DFT results

formula  symmetry  case  functional  remark  result  lab value
S3Zr  P21/m  under uniaxial strain of -2.25% in the [001] direction  HSE06+D3  -  calculated smallest direct gap 2.058 eV; hole mass (harmonic mean over directions) 0.774 m_e; energy relative to the unstrained cell 1.279 meV/atom; uniaxial stress, positive in tension -0.804 GPa  unstrained S3Zr (P21/m): hole mass 0.49 m_e (along a, nano-ARPES); unstrained S3Zr (ZrSe3 type, P21/m): smallest direct gap 2.57 eV (single crystal, E perpendicular to b, optical absorption)
BePb3S4  I-42m  -  HSE06  -  calculated smallest direct gap 0.849 eV; hole mass (harmonic mean over directions) 0.461 m_e  -
N  Cmcm  at 1.5 GPa  B1WC  -  calculated smallest direct gap 8.802 eV  N2 (Pa-3): optical gap 8.5 eV (film, 6 K, VUV absorption)
C5N4  R3c  +1% biaxial strain parallel to (11-20)  r²SCAN+D3(BJ)  -  calculated smallest direct gap 6.179 eV  -
GaI4In2K  P2/m  -  MN15  -  calculated smallest direct gap 3.089 eV  -
chalcopyrite CuGaS2  I-42d  -0.75% uniaxial strain along [100]  HSE06  -  calculated smallest direct gap 2.208 eV; hole mass (harmonic mean over directions) 0.507 m_e; energy relative to the unstrained cell 0.223 meV/atom; uniaxial stress, positive in tension -0.482 GPa  unstrained CuGaS2 (chalcopyrite, I-42d): hole mass 0.69 m_e; unstrained CuGaS2 (I-42d): band gap 2.5 eV (10 K, free-exciton photoluminescence)
BaCa5O6  C2/m  -1.5% biaxial strain parallel to (001)  HSE06  -  calculated smallest direct gap 4.807 eV; energy relative to the unstrained cell 5.044 meV/atom; mean in-plane stress, positive in tension -3.306 GPa  -
O  Pnnm  -  HSE06+D3(BJ)  -  calculated smallest direct gap 6.121 eV  -
COScY  P63mc  lattice parameters set to YAlCO values  HSE06  -  calculated smallest direct gap 2.552 eV; median energy of the optical transitions 5.354 eV  -
Au2GeHgS2Te2  C2  -  HSE06  -  calculated smallest direct gap 0.517 eV  -
CI4  I-42m  under uniaxial strain of -1.6% in the [110] direction  r²SCAN+D4  -  calculated smallest direct gap 1.390 eV  -
Bi4Br2CaO6  I4/mmm  -  HSE06+D3(BJ)  doubtful  calculated smallest direct gap 0.923 eV  -